Calculated properties

## Ti$_{6}$InPb (P$\bar{6}$m2), under biaxial strain of -3% in the (11$\bar{2}$0) plane
LDA results
volume per atom: 17 Å^3/atom

## YSc$_{6}$N$_{7}$ (C2/m), under biaxial strain of +1% in the (010) plane
PBEsol results
volume per atom: 12 Å^3/atom

## TiSi2 (Fm-3m)
PBE results
volume per atom: 18 Å^3/atom
measured: TiSi2 (Fddd): volume = 14.14 Å³/atom (diffraction)

## Cu$_{3}$AuCl$_{4}$ (I4/mmm)
PET-OMat-S (machine-learned potential) results
volume per atom: 18 Å^3/atom